cubic spinel cadmium indate by PBE0 => theoretical maximum bandgap in the neighbourhood of the Fermi energy 3.239 eV, theoretical HOMO-LUMO gap 3.239 eV
6H-cadmium iodide (space group P-3m1, No. 164) by HSE => theoretical minimum direct band gap 3.283 eV [observed: CdI2 (P63mc): smallest direct gap = 3.8 eV (at an unstated temperature, by optical reflectivity, on a single crystal)]
SnCuO2 (space group P4mm, No. 99), free-standing 2D crystal, 1 layer by SevenNet-0 (machine-learned potential) (remark: doubtful: it includes the strain energy of another functional's geometry) => enthalpy of formation -0.89 eV/atom
MnSbS3 (space group R-3), neutral S vacancy, 30-atom cell by r²SCAN+rVV10 => total spin magnetic moment of the cell 0.000 μ_B, maximum atom-resolved spin moment 3.469 μ_B